PBEsol predicts that PdMo$_3$Se$_8$ (#148) has a volume per atom of 19.2 A^3/atom.

HSE06 predicts that Al$_4$Se$_3$S$_2$ (#12) has a volume per atom of 19.5 A^3/atom.

MACE-MPA-0 (machine-learned potential) predicts that Ge$_6$SiC (#160) (+0.5% uniaxial strain along [0001]) has a volume per atom of 20.2 A^3/atom.

Experiment gives InCuO2 (R-3m) a volume of 13.60 Å³/atom (diffraction). PBEsol+D3 gives delafossite InCuO$_2$ (#166) a volume per atom of 13.6 A^3/atom.

PET-OMAD-S (machine-learned potential) predicts that ZnGaInO$_4$ (#160) has a volume per atom of 11.7 A^3/atom.

PET-OMAD-S (machine-learned potential) predicts that Cu$_2$GeSe$_2$Te (#44) has a volume per atom of 22.7 A^3/atom.

HSE06 predicts that Mn$_6$V$_3$Nb$_2$Ta (#65) has a volume per atom of 12.8 A^3/atom.

HSE06 gives Ti$_2$C (#164) a volume per atom of 13.1 A^3/atom.

PBEsol predicts that ZnMg$_3$O$_4$ (#139) has a volume per atom of 9.4 A^3/atom.

PBEsol gives ZnLiKTe$_2$ (#8) a volume per atom of 28.5 A^3/atom.

PBEsol predicts that AlNb (#198) has a volume per atom of 17.0 A^3/atom.

r2SCAN+SOC gives WTa$_2$SiC$_4$ (#156) (-0.8% biaxial strain in the (0001) plane) a volume per atom of 12.7 A^3/atom.

r2SCAN+D3(BJ) gives Sn$_2$ZrS$_3$Se$_3$ (#156) a volume per atom of 24.4 A^3/atom.

r2SCAN gives GaSnSr$_2$Si (#6) a volume per atom of 27.8 A^3/atom.

PBEsol predicts that NbTiSiC (#186) has a volume per atom of 13.1 A^3/atom.

MACE-MPA-0 (machine-learned potential) gives Ba3BeN2Se (P4/mmm) a volume per atom of 26.1 A^3/atom.

HISS gives Cu$_3$Si (#25) a volume per atom of 12.0 A^3/atom.

SevenNet-l3i5 (machine-learned potential) predicts that NbTaHf$_2$Ge$_2$ (#71) has a volume per atom of 18.3 A^3/atom.

PBEsol gives Ru$_6$ZrP$_4$ (#187) a volume per atom of 13.5 A^3/atom.

PBEsol predicts that Rb$_2$SF$_4$Cl$_2$ (#87) has a volume per atom of 24.1 A^3/atom.

LDA gives Ag2CdGeS2Te2 (Fmm2) a volume per atom of 25.9 A^3/atom.

rVV10 gives FeSi-type RuSi (P213) (+3% uniaxial strain along [001]) a volume per atom of 13.6 A^3/atom.

PBEsol gives Sr3Ca3Pt3Ag2Au (C2) a volume per atom of 25.4 A^3/atom.

GFN1-xTB (tight binding) predicts that Pb$_5$Se$_4$Te (#166) (+2% biaxial strain in the (0001) plane) has a volume per atom of 27.1 A^3/atom.